| Formula | Symmetry | Case | Method | Calculated band gap [eV] | experimental value |
|---|---|---|---|---|---|
| TiNbMo4 | Cmmm | - | DFT-HSE06 | 0.00 | - |
| SrNi2In2 | C2/m | - | HISS | 0.00 | - |
| Mo2IrCo (110) surface | P4/mmm | 3.8 Å thick film | DFT-HSE06 | 0.00 | - |
| RhNiAl2 | Fm-3m | - | HSE03+SOC | 0.00 | - |
| BSiGeAs | P-4 | - | DFT-PBEsol | 0.00 | - |
| VCo3Ga2 (110) surface | P4/mmm | 7.6 Å thick film | HSE12s | 0.00 | - |
| Sc2RhPd (110) surface | P4/mmm | 6.8 Å thick film | DFT-HSE06 | 0.00 | - |
| ZrSiTe | P4/nmm | - | DFT-r2SCAN | 0.00 | - |
| Zn2In3 | - | (100) surface slab, ≈11-Å-thick layer | DFT-HSE06 | 0.00 | - |
| HoIn3 (111) surface | Pm-3m | 5.3 Å thick film | DFT-PBEsol | 0.00 | - |
| Ti2RuSi2 | - | (100) surface slab, ~9 Å thick, indexed on the ordered crystal's axes | DFT-HSE06 | 0.00 | - |
| Sc2Ge | P4/nmm | (100) surface, 10.1 Å film | DFT-PBEsol | 0.00 | - |
| PtAu5 (010) surface | Cmmm | 11.9 Å thick film | r2SCAN+SOC | 0.00 | - |
| Zr2O | P42/mnm | (001) surface, 8.1 Å film | HSE12s | 0.00 | - |
| Hg2Mg2Zn2SSe5 | Cm | - | DFT-PBEsol | 0.73 | - |
| LaWN2 | C2/m | - | HISS | 0.00 | - |
| BaSr3S4 | P4/mmm | - | DFT-HSE06 | 3.29 | - |
| MoSSe | R3m | ultrathin sheet, layer number N = 1 | r2SCAN+D3(BJ) | 1.66 | MoSSe (P3m1): optical gap = 1.78 eV (film, 1 layer, 0 K, photoluminescence of the neutral exciton) |
| MnCoGe (10-10) surface | P63/mmc | 10.4 Å thick film | HISS | 0.00 | - |
| Sr2MnO3Cl (100) surface | P4/nmm | 3.9 Å thick film | HISS | 2.52 | - |
| NiAuIn4 | P4/mmm | - | HSE12 | 0.00 | - |
| InGa3N2As2 | R3m | - | DFT-HSE06 | 0.00 | - |
| MgMnPd6 (100) surface | I4mm | 5.8 Å thick film | DFT-HSE06 | 0.00 | - |
| Ta2Co2AlSb (110) surface | I-42d | 4.1 Å thick film | DFT-PBEsol | 0.00 | - |